DFT results

GGA-PBEsol run on indium phosphide (InP), slab model of the (110) surface, ~8 Å thick, outermost P replaced by N finished: mean nearest-neighbour (NN) spacing = 2.254 Å, vertical distance between the top and bottom atoms = 5.306 Å, first-neighbor distance from a substitutional site to the film's host atoms = 2.124 Å
GGA-PBEsol run on manganese aluminum germanide (MnAlGe), slab model of the (100) surface, ~8 Å thick, outermost Mn replaced by Fe finished: mean nearest-neighbour (NN) spacing = 2.449 Å, vertical distance between the top and bottom atoms = 6.134 Å, first-neighbor distance from a substitutional site to the film's host atoms = 2.377 Å
GGA-PBEsol run on (001)-oriented wolframite-type scandium tantalate surface, film thickness 5.1 Å finished: valence band maximum below the vacuum level = 6.7 eV
GGA-PBEsol run on HfCo2 intermetallic [Fd-3m], neutral Vac(Hf) center, Hf-rich limit, 24-atom supercell finished: E_form = 2.4 eV
LDA run on NbWMoS6 [Cm] (remark: doubtful: it includes the strain energy of another functional's geometry) finished: enthalpy of formation = -1.1 eV/atom
PET-OMat-S (machine-learned potential) run on HfPtSi (hafnium platinum silicide) [Pnma], (010) slab, film thickness 5.9 Å finished: surface formation energy = 2.1 J m⁻²
HSE run on ZnCr2O2Se2 [Cm] finished: calculated maximum bandgap in the neighbourhood of the Fermi energy = 1.446 eV, calculated HOMO-LUMO gap = 1.446 eV, highest spin moment of any atom = 2.648 μB
PBE+D3(BJ) run on SnPt2Se6 (tin platinum selenide) [C2/m], 2D sheet, 1 ML finished: mean nearest-neighbour (NN) spacing = 2.538 Å, vertical distance between the top and bottom atoms = 3.053 Å, unit-cell parameter a = 3.747 Å, unit-cell parameter b = 19.35 Å
r2SCAN+D4 run on (100)-oriented Al2BN3 surface [Cmc21], film thickness 4.5 Å finished: surface formation energy = 3.2 J m⁻²
PBE0 run on InGaSSe [R3m], sheet, 2 layers finished: calculated bandgap = 2.7 eV
PBE+D3(BJ) run on MgZnO2 [P3m1], (11-20) surface, 8.2 Å film finished: calculated bandgap = 2.1 eV; vs measured: MgZnO2 (alloy, P63mc): band gap 4.5 eV (film)
r2SCAN+D3(BJ) run on SnSiGe4N8 [C2/m] (remark: doubtful: it includes the strain energy of another functional's geometry) finished: ΔE_mix vs. Imma SnGe2N4 and Imma SiGe2N4 = 35.25 meV per atom